B3LYP predicts that C14 Laves phase TaFe<sub>2</sub> has a net moment of 1.6 μB/atom. PBE+D3 gives Co3Sn2S2 (R-3m) a net moment of 0.1 μB/atom. When it is measured, the saturation moment per atom is 0.12 μB (shandite, single crystal, 5 K, VSM hysteresis loop with fit). optB88-vdW predicts that Pb2MnO4 (P-421c) (remark: in its own antiferromagnetic order) has a net moment of 0.0 μB/atom. AM05 gives MoI<sub>2</sub> (Cmce) (remark: it relaxed far from the starting structure) a net moment of 0.0 μB/atom. RPBE gives Rh2FeSn (I4/mmm) a net moment of 1.0 μB/atom. Experiment gives it a saturation moment per atom of 0.76 μB (tetragonally distorted Heusler, from low-field study). DFT-LDA predicts that VCl<sub>3</sub> (R-3) has a net moment of 0.5 μB/atom. MS2 predicts that alpha-Ti<sub>2</sub>O<sub>3</sub> has a net moment of 0.0 μB/atom. GGA-PBEsol gives D022 VNi<sub>3</sub> (I4/mmm) a net moment of 0.0 μB/atom. HSE06+D3 predicts that spinel CuRh<sub>2</sub>S<sub>4</sub> has a net moment of 0.1 μB/atom. LAK predicts that Gd(NO<sub>3</sub>)(OH)<sub>2</sub> (P2<sub>1</sub>) has a net moment of 0.8 μB/atom. HSE06+D3 predicts that bcc Cs has a net moment of 0.0 μB/atom. optB86b-vdW predicts that Fe2P (P-62m) has a net moment of 1.0 μB/atom. In experiments on it, the saturation moment per atom is 0.9567 μB (hexagonal Fe2P type, magnetisation).